Calculated properties

Compound  Space group  Case  Theory  Result  experiment
SnGa4S7  Pc  Cl substituting for S (site 4 of 7), 1 in 14  DFT (PBEsol)  computed largest Eg near the Fermi energy 1.332 eV; computed HOMO-LUMO gap 0.000 eV  undoped SnGa4S7 (Pc): band gap = 3.1 eV
(11-20)-oriented rhombohedral ordered CdS0.2Se0.6Te0.2 surface  R3m  6.5 Å slab  PBEsol+D3  ionisation energy 5.52 eV  -
tetragonal V12Cr2FeRu  I4/mmm  -  r2SCAN meta-GGA  electronic DOS in a window of about ±0.4 eV centered on the Fermi energy 1.066 states/eV per atom; V6CrRu–V6CrFe mixing energy (P4/mmm endmembers as reference) 1.887 meV per atom  -
MnNi5  -  (10-10) thin film, approximately 7 Å in thickness, {11-20}-oriented with respect to the parent hexagonal axes  BLYP  net spin moment 1.07 μB per atom  -
Rb2LiInF6  Fm-3m  K substituting for Rb, 1 in 8  HSE06 hybrid DFT  computed largest Eg near the Fermi energy 7.851 eV; computed HOMO-LUMO gap 7.851 eV  -
cubic Ti5V3Cr16  P-43m  -  MACE-MPA-0 (machine-learned potential)  B0 185 GPa  -
tetragonal Zr6In4AlGa  I4/mmm  -  HISS  computed band gap 0.00 eV  -
MgCdZnTe3  -  (010) film, about 9 Å thick (on the ordered crystal's own axes), with Se for the outermost Te  HISS  computed smallest direct gap 2.841 eV  -